Calculated properties

[r²SCAN] Cr₂N in P-31m: max. atomic moment = 2.17 Bohr magnetons, saturation magnetization = 0.00 T, abs(P(E_F)) = 0.0 %, E(lowest non-FM order) − E(FM) = -143 meV per magnetic atom
[r2SCANh] β-MnO2 in P42/mnm: max. atomic moment = 2.47 Bohr magnetons, saturation magnetization = 0.00 T, E(lowest non-FM order) − E(FM) = -39 meV per magnetic atom [experiment: ordered moment = 2.34 μB (rutile, for Mn, neutron scattering)]
[r2SCAN+rVV10] ThRuTe in P4/nmm (remark: the magnetic order is undecided): max. atomic moment = 0.91 Bohr magnetons, saturation magnetization = 0.13 T, abs(P(E_F)) = 44 %, E(lowest non-FM order) − E(FM) = 0.0 meV per magnetic atom
[r2SCAN+U] Ba₂CoNiO₆ in C2/m: max. atomic moment = 0.94 Bohr magnetons, saturation magnetization = 0.00 T, E(lowest non-FM order) − E(FM) = -1 meV per magnetic atom
[r²SCAN] AuNi₄Tm in F-43m (remark: 4f moments left out; the magnetic order is undecided): max. atomic moment = 0.41 Bohr magnetons, saturation magnetization = 0.19 T, abs(P(E_F)) = 69 %, E(lowest non-FM order) − E(FM) = 2 meV per magnetic atom
[r²SCAN] As₇La₂Pa₆ in Fm-3m: max. atomic moment = 0.88 Bohr magnetons, saturation magnetization = 0.00 T, abs(P(E_F)) = 0.0 %, E(lowest non-FM order) − E(FM) = -4 meV per magnetic atom
[r²SCAN] cubic perovskite BaO₃Pa: max. atomic moment = 0.73 Bohr magnetons, saturation magnetization = 0.00 T, E(lowest non-FM order) − E(FM) = -4 meV per magnetic atom
[HSE06+D3] BrClTi in P-3m1: max. atomic moment = 1.30 Bohr magnetons, saturation magnetization = 0.00 T
[r²SCAN] PtRuSb₄Th₂ in P-4m2 (remark: the magnetic order is undecided): max. atomic moment = 0.87 Bohr magnetons, saturation magnetization = 0.09 T, abs(P(E_F)) = 31 %, E(lowest non-FM order) − E(FM) = 3 meV per magnetic atom
[r²SCAN] GdLiOSe in R-3m: max. atomic moment = 6.85 Bohr magnetons, saturation magnetization = 0.00 T, E(lowest non-FM order) − E(FM) = -4 meV per magnetic atom
[r²SCAN] Fe₂PSiTh in P4/mmm: max. atomic moment = 1.41 Bohr magnetons, saturation magnetization = 0.00 T, abs(P(E_F)) = 0.0 %, E(lowest non-FM order) − E(FM) = -157 meV per magnetic atom
[GGA-PBEsol] CsPt₂ in P6/mmm (remark: the magnetic order is undecided): max. atomic moment = 0.34 Bohr magnetons, saturation magnetization = 0.00 T, abs(P(E_F)) = 0.0 %, E(lowest non-FM order) − E(FM) = -1 meV per magnetic atom
[r²SCAN] CrAl6 in Cmcm: max. atomic moment = 1.67 Bohr magnetons, saturation magnetization = 0.00 T, abs(P(E_F)) = 0.0 %, E(lowest non-FM order) − E(FM) = -9 meV per magnetic atom
[r²SCAN] Ba₂FeO₆Y in Fm-3m: max. atomic moment = 2.40 Bohr magnetons, saturation magnetization = 0.00 T, E(lowest non-FM order) − E(FM) = -14 meV per magnetic atom
[r2SCAN+rVV10] La4Th2C3 in P-3m1: max. atomic moment = 0.04 Bohr magnetons, saturation magnetization = 0.04 T, abs(P(E_F)) = 33 %
[r²SCAN] CeNiSn in Pnma (remark: the magnetic order is undecided): max. atomic moment = 0.87 Bohr magnetons, saturation magnetization = 0.00 T, abs(P(E_F)) = 0.0 %, E(lowest non-FM order) − E(FM) = -0.8 meV per magnetic atom
[r²SCAN] Co₄GdP₄ in P4/mmm: max. atomic moment = 7.14 Bohr magnetons, saturation magnetization = 0.66 T, abs(P(E_F)) = 9 %, E(lowest non-FM order) − E(FM) = 5 meV per magnetic atom
[r²SCAN] BrSZr in F-43m: max. atomic moment = 0.24 Bohr magnetons, saturation magnetization = 0.00 T, E(lowest non-FM order) − E(FM) = -8.5 meV per magnetic atom
[r²SCAN] DyLaSi in Pnma (remark: 4f moments left out): max. atomic moment = 0.41 Bohr magnetons, saturation magnetization = 0.25 T, abs(P(E_F)) = 7 %, E(lowest non-FM order) − E(FM) = 23 meV per magnetic atom
[GGA-PBE] B19 PtV: max. atomic moment = 0.83 Bohr magnetons, saturation magnetization = 0.00 T, abs(P(E_F)) = 0.0 %, E(lowest non-FM order) − E(FM) = -9 meV per magnetic atom
[r2SCAN+rVV10] NiS₄Ti₂ in C2/m: max. atomic moment = 0.79 Bohr magnetons, saturation magnetization = 0.02 T
[r²SCAN] TiPtAl in P63/mmc: max. atomic moment = 0.40 Bohr magnetons, saturation magnetization = 0.00 T, abs(P(E_F)) = 0.0 %, E(lowest non-FM order) − E(FM) = -5 meV per magnetic atom
[r²SCAN] La₄Ni₂SnZn in I4/mcm (remark: the magnetic order is undecided): max. atomic moment = 0.12 Bohr magnetons, saturation magnetization = 0.01 T, abs(P(E_F)) = 0.0 %, E(lowest non-FM order) − E(FM) = 0.7 meV per magnetic atom
[r²SCAN] B₂CoDyRu₂ in Cmmm (remark: 4f moments left out; the magnetic order is undecided): max. atomic moment = 1.15 Bohr magnetons, saturation magnetization = 0.16 T, abs(P(E_F)) = 6 %, E(lowest non-FM order) − E(FM) = 12 meV per magnetic atom
[r²SCAN] GaTi₂Zr in Cmcm: max. atomic moment = 0.55 Bohr magnetons, saturation magnetization = 0.00 T, abs(P(E_F)) = 0.0 %, E(lowest non-FM order) − E(FM) = -5 meV per magnetic atom
[r2SCAN+rVV10] Ba₃Nb₈O₁₃ in Pmmm (remark: the magnetic order is undecided): max. atomic moment = 0.10 Bohr magnetons, saturation magnetization = 0.01 T, abs(P(E_F)) = 2 %
[r²SCAN] Ir₅Ni₃ in P-4m2: max. atomic moment = 0.53 Bohr magnetons, saturation magnetization = 0.00 T, abs(P(E_F)) = 0.0 %, E(lowest non-FM order) − E(FM) = -4.6 meV per magnetic atom
[GGA-PBE] AlGeLa₂ in Pmmn: max. atomic moment = 0.12 Bohr magnetons, saturation magnetization = 0.03 T, abs(P(E_F)) = 3 %, E(lowest non-FM order) − E(FM) = 9.1 meV per magnetic atom
[GGA-PBE] Co₂EuP₂ in I4/mmm: max. atomic moment = 6.67 Bohr magnetons, saturation magnetization = 0.00 T, abs(P(E_F)) = 0.0 %, E(lowest non-FM order) − E(FM) = -4 meV per magnetic atom
[r2SCAN+U] Cr₂CuO₇ in P-1 (remark: the magnetic order is undecided): max. atomic moment = 0.66 Bohr magnetons, saturation magnetization = 0.08 T, E(lowest non-FM order) − E(FM) = 0.0 meV per magnetic atom
[r2SCAN+rVV10] beta-Sn₅Ti₆ (remark: the magnetic order is undecided): max. atomic moment = 0.38 Bohr magnetons, saturation magnetization = 0.00 T, abs(P(E_F)) = 0.0 %, E(lowest non-FM order) − E(FM) = -1 meV per magnetic atom
[r²SCAN] H₂NiPr in Cmcm (remark: 4f moments left out; the magnetic order is undecided): max. atomic moment = 0.52 Bohr magnetons, saturation magnetization = 0.00 T, abs(P(E_F)) = 0.0 %, E(lowest non-FM order) − E(FM) = -4.4 meV per magnetic atom